At the r2SCAN meta-GGA level, a neutral H interstitial in Mo6SnS8 (R-3) (30-atom cell, from the pure elements) (remark: doubtful: it includes the strain energy of another functional's geometry) shows an E_form of 0.40 eV.

At the DFT (PBE) level, the (11-20) surface of Ga2AlP3 (P3m1) (3.9 Å film) shows an ionization potential (IP) of 5.74 eV.

At the DFT (PBEsol) level, orthorhombic VW2NbO8 (Pmmm, #47) (remark: doubtful) shows a volume of 10.9 Å^3/atom.

At the DFT (PBE) level, Sn substituting for Zr (site 1 of 2) in HfZr3O8 (Amm2) (1 in 6) shows a substitution energy of 5.80 eV.

At the r2SCAN meta-GGA level, the (100) surface of Co4Pd3 (C2/m) (15.6 Å film) (remark: doubtful: it includes the strain energy of another functional's geometry) shows a surface energy per unit area of 2.02 J m-2.

At the DFT-LDA level, Pb substituting for In (site 1 of 4) in In4P3As (P1) (1 in 16) (remark: doubtful: it includes the strain energy of another functional's geometry) shows a substitution energy of 1.28 eV.

According to PBE0@PBE, BaBe3O4 (P-62c) has a computed largest spacing between adjacent energy levels near the Fermi level of 6.646 eV and a computed ε(lowest unoccupied) − ε(highest occupied) of 6.646 eV.

At the DFT (PBEsol) level, a (010)-oriented orthorhombic CuBiS2 surface (Pnma, #62) (3.9 Å slab) shows an ionization potential (IP) of 4.75 eV.

According to DFT (PBE), NaLiCO3 (C2/m) (remark: doubtful: the cell and its end members may not have kept one structure) has a mixing energy relative to Na2CO3 and Li2CO3 in the C2/m structure of 50.03 meV per atom.

At the PBE0@PBE level, S incorporated on the N sublattice (SN) (site 3 of 8) in monoclinic GeSi5N8 (Pm, #6) (1-in-16 replacement) shows a computed ε(lowest unoccupied) − ε(highest occupied) of 2.273 eV, a total spin magnetic moment of the cell of 1 Bohr magnetons and a maximum spin magnetic moment on a single atom of 0.116 Bohr magnetons.

At the DFT (PBE) level, hexagonal BaVS3 shows a density of states within about 0.4 eV of the Fermi energy of 0.561 states/eV per atom, a spin polarization near EF of 69.85 % and a maximum spin magnetic moment on a single atom of 0.858 Bohr magnetons.

At the DFT (PBE) level, wurtzite CuI shows an a-axis length of 4.288 angstrom and a c-axis lattice parameter of 7.056 angstrom. As measured, CuI (P63mc) has a = 4.31 Å (hP4).

According to r2SCAN meta-GGA, a neutral missing Ge atom (VGe) (site 1 of 3) in trigonal Sn2Ge3Si7 (P3m1, #156) (supercell of 36 atoms) has a density of states within about 0.4 eV of the Fermi energy of 0.148 states/eV per atom.

According to DFT (PBEsol), a (100)-oriented tetragonal CdZn2S2Se surface (I-4m2, #119) (5.9 Å slab) has a computed smallest direct gap of 1.839 eV.

According to DFT (PBE), a two-dimensional (2D) nanosheet of Sn2RhVTe6 has a density of states within about 0.4 eV of the Fermi energy of 0.447 states/eV per atom, a spin polarization near EF of 61.64 % and a maximum spin magnetic moment on a single atom of 1.940 Bohr magnetons.

At the DFT-LDA level, PdCo2S4 (Fd-3m) shows a density of states within about 0.4 eV of the Fermi energy of 0.501 states/eV per atom.

At the HSE06 hybrid DFT level, rhombohedral Cd2Zn2Te3Se (R3m, #160) (remark: doubtful: it includes the strain energy of another functional's geometry) shows a mixing energy relative to CdZnTe2 and CdZnSe2 in the R3m structure of 31.77 meV per atom.

According to SCAN, the (11-20) surface of InAlAsSb (R3m) (4.4 Å film) has a computed band gap of 1.66 eV.

According to DFT (PBE), orthorhombic HfIrSi2 (Pmn21, #31) has a heat of formation of -0.65 eV atom⁻¹.

According to PET-MAD-S 1.6 (machine-learned potential), a (100)-oriented tetragonal Cu2CdGeSe4 surface (8.6 Å slab) has a surface energy per unit area of 0.75 J m-2.

According to revPBE, the (001) surface of AuIn2Sn2 (C2/m) (19.1 Å film) has a density of states within about 0.2 eV of the Fermi energy of 0.493 states/eV per atom.

At the DFT (PBE) level, a (010)-oriented monoclinic Ga3AlP2As2 surface (Cm, #8) (4.0 Å slab) shows a surface energy per unit area of 0.52 J m-2.

According to r2SCAN meta-GGA, ZrTiGeSi3 (C2) has a volume of 15.8 Å^3/atom.

According to DFT-LDA, a neutral Al vacancy in ScInAlN3 (P3m1) (24-atom cell) (remark: doubtful: the moment doesn't fit the electron count, so bands are partly filled on this k-mesh) has a total spin magnetic moment of the cell of 1.149 Bohr magnetons and a maximum spin magnetic moment on a single atom of 0.211 Bohr magnetons.

According to PBE+D3, beta-Si3N4 (P63/m, #176) has a computed band gap of 4.18 eV. Measurements on Si3N4 (amorphous) find a band gap of 5.0 eV (approximate value).

According to DFT (PBEsol), W substituting for Re in cubic ReO3 (Pm-3m) (1 in 8) (remark: doubtful) has a substitution energy of -2.40 eV.

At the DFT-LDA level, Nb incorporated on the Ti sublattice (NbTi) in rhombohedral ZrTiNO (R3m, #160) (25% Nb doping) shows a density of states within about 0.4 eV of the Fermi energy of 0.421 states/eV per atom.

According to r²SCAN+rVV10, P incorporated on the O sublattice (PO) (next to 2 Zr) in orthorhombic ZrTiO4 (Pmc21, #26) (6.25% P doping) has a total spin magnetic moment of the cell of 1 Bohr magnetons and a maximum spin magnetic moment on a single atom of 0.354 Bohr magnetons.

According to r²SCAN+D3(BJ), B1 AlN has a volume of 8.1 Å^3/atom. Measurements on AlN (P63mc) find a volume of 10.43 Å³/atom (diffraction).

At the r2SCAN meta-GGA level, a (001)-oriented monoclinic GeSnO4 surface (P21/c, #14) (10.3 Å slab) shows a conduction band minimum below the vacuum level of 5.86 eV.

At the DFT (PBE) level, Ru3Os (Imm2) shows a volume of 13.9 Å^3/atom.

At the r2SCAN meta-GGA level, a (11-20) surface slab of BaSrO2 (~8 Å thick ({110} of the parent cubic lattice), outermost Ba replaced by Ca) shows a conduction band minimum below the vacuum level of 1.10 eV.